DFT results

With rev-vdW-DF2, we obtain for titanium(IV) selenide (R3m, #160) (at 0.5 GPa) a volume of 21.5 Å³/atom. When TiSe2 (P-3m1) at ambient pressure is measured, the volume is 21.80 Å³/atom (diffraction).

Calculations on Cd5Zn2Se2Te5 (R3m) with Stillinger-Weber (force field) yield a volume of 30.4 Å³/atom.

With DFT-PBEsol, we obtain for Pb2Hg3SeTe4 (I4mm, #107) a volume of 29.0 Å³/atom.

Calculations on Cu2NiSn (R3m, #160) (at 2.5 GPa) with DFT-PBEsol yield a volume of 13.1 Å³/atom. Experiment gives Cu2NiSn (Fm-3m) at ambient pressure a volume of 13.26 Å³/atom (diffraction).

Calculations on ScInS2 (P63/mmc) (-0.5% biaxial strain in the (10-10) plane) with r²SCAN+rVV10+SOC yield a volume of 22.0 Å³/atom.

Calculations on Co4Ga3Al (R-3m) (at 4.5 GPa) with PET-MAD-S 1.6 (machine-learned potential) yield a volume of 11.1 Å³/atom.

With PET-OMat-S (machine-learned potential), we obtain for pyrite iridium(IV) oxide (-3% biaxial strain in the (001) plane) a volume of 9.7 Å³/atom. As measured, unstrained IrO2 (P42/mnm) has a volume of 10.68 Å³/atom (diffraction).

Calculations on CaZn7O12 (Im-3, #204) with optPBE-vdW yield a volume of 10.8 Å³/atom.

With MACE-MPA-0 (machine-learned potential), we obtain for Sr2In2O2S3 (C2/m, #12) a volume of 21.6 Å³/atom.

With SevenNet-0 (machine-learned potential), we obtain for Sb3Ga3N5As (P3m1, #156) a volume of 18.3 Å³/atom.

Calculations on NiPtCuAl3 (Pmm2, #25) (at 7.5 GPa) with DFT-r2SCAN yield a volume of 15.1 Å³/atom.

With DFT-r2SCAN, we obtain for La2Cu3ZnSn4 (P-4m2, #115) (+1.5% biaxial strain in the (001) plane) a volume of 22.2 Å³/atom.

With r²SCAN+rVV10, we obtain for Ti3In (Cmcm) a volume of 17.8 Å³/atom.

With r²SCAN+rVV10, we obtain for FeC4O4 (Ibam, #72) a volume of 13.6 Å³/atom.

Calculations on TiSHCl (R3m) (+1.6% biaxial strain in the (0001) plane) with CHGNet 0.3.0+D3(BJ) (machine-learned potential) yield a volume of 15.0 Å³/atom.

Calculations on C6F2N4S2 (P21/c) (at 6 GPa) with r²SCAN+D3(BJ) yield a volume of 11.2 Å³/atom.

With BEEF-vdW, we obtain for Cr3In (Pm-3n, #223) a volume of 13.8 Å³/atom.

Calculations on V2Ni3Zn (P4/mmm, #123) with DFT-r2SCAN yield a volume of 11.6 Å³/atom.

Calculations on Sr2CoPd3Ge4 (P-4m2) with DFT-PBEsol yield a volume of 18.7 Å³/atom.

Calculations on HfTiGe (P4/nmm, #129) (+2% biaxial strain in the (110) plane) with rMS-RPBEl yield a volume of 18.2 Å³/atom.

With DFT-PBEsol, we obtain for Sn2Te2Se (Cmc2_1, #36) a volume of 29.0 Å³/atom.

With DFT-PBEsol, we obtain for PbMoF6 (P312, #149) a volume of 16.9 Å³/atom.

With DFT-PBEsol, we obtain for In2Al2PAs3 (Cmm2, #35) (-1.5% biaxial strain in the (001) plane) a volume of 24.3 Å³/atom.

With DFT-PBEsol, we obtain for Ge4Sn4S2Te5Se (P2/m, #10) a volume of 25.8 Å³/atom.

Calculations on Pd8Sn3 (C2/m, #12) (+3% uniaxial strain along [100]) with DFT-HSE06 yield a volume of 16.2 Å³/atom.

With PET-OMAD-S (machine-learned potential), we obtain for AlBN2 (R3m) a volume of 8.2 Å³/atom.

With DFT-r2SCAN, we obtain for diindium trisulfide (R-3c, #167) a volume of 22.3 Å³/atom. Measurements on it find a volume of 21.83 Å³/atom (diffraction).

With DFT-PBEsol, we obtain for Ti6O (P-31c, #163) (+2% biaxial strain in the (0001) plane) a volume of 15.2 Å³/atom. As measured, unstrained Ti6O (P-31c) has a volume of 15.49 Å³/atom (diffraction).

Calculations on BaCaMg4As4 (Cmme, #67) with SevenNet-l3i5 (machine-learned potential) yield a volume of 25.4 Å³/atom.

With DFT-r2SCAN, we obtain for B5AlN4P2 (R3, #146) (-1% biaxial strain in the (0001) plane) a volume of 8.8 Å³/atom.

With PET-OMat-S (machine-learned potential), we obtain for rock-salt thallium monochloride (-2% biaxial strain in the (110) plane) a volume of 34.1 Å³/atom. Measurements on unstrained TlCl (Pm-3m) find a volume of 29.68 Å³/atom (diffraction).

Calculations on ordered NiGe0.4Si0.6 (P2/m, #10) with MACE-MPA-0 (machine-learned potential) yield a volume of 12.4 Å³/atom.